Computed values

alpha-copper indium diselenide by HSE06+D3 → atomic volume 23.8 Å^3/atom; vs expt.: volume = 24.26 Å³/atom (diffraction)
Ni₃MnC [No. 221] by PBE → net spin moment 1.08 μB per atom
BaPb2I6 [P-6m2] by HSE06+D3 → E_f -1.05 eV atom⁻¹
PtK₂C₂ [No. 164] by r²SCAN → E_f -0.18 eV atom⁻¹
Li₂GeC₃Br₄ [No. 164] by r2SCAN+rVV10 → net spin moment 0.00 μB per atom
Ag₃TlTe₂ [No. 174] by PBE → atomic volume 26.6 Å^3/atom
Fe₂Tl₃Br₂Cl₇ [No. 8] by r2SCAN+U+rVV10 → net spin moment 0.00 μB per atom
LuHCl [R-3m] by vdW-DF3-opt2 → atomic volume 16.8 Å^3/atom
RbNiBi3 [P63/mmc] by r2SCAN+rVV10 → atomic volume 30.3 Å^3/atom
Ba3FeO5 [I4/mcm] by PBE → density ρ 5.75 g/cc, energy relative to competing phases 16 meV atom⁻¹, E_coh 5.15 eV atom⁻¹, density of states at the Fermi level 0.49 per eV per atom
iron disilicide (FeSi₂) [No. 64] by r²SCAN → theoretical energy gap 0.95 eV; vs expt.: band gap = 0.89 eV (β, direct, optical absorption)
Pt₉Ca₂B₆ [No. 191] by r²SCAN → density ρ 12.37 g/cc, energy relative to competing phases 83 meV atom⁻¹, E_coh 5.91 eV atom⁻¹, density of states at the Fermi level 0.23 per eV per atom
Tl4CrMoCl8 [P4mm] by r2SCAN+U+rVV10 → largest atomic magnetic moment 3.36 Bohr magnetons, magnetization 0.00 T
BeWB [No. 194] by PBE → net spin moment 0.00 μB per atom
B2 RuNb [No. 221] by PBE → density ρ 10.08 g/cc, E_coh 7.04 eV atom⁻¹, density of states at the Fermi level 1.73 per eV per atom
LiMnFe4O8 [C2/m] by r2SCAN+U → density ρ 4.73 g/cc, energy relative to competing phases 5 meV atom⁻¹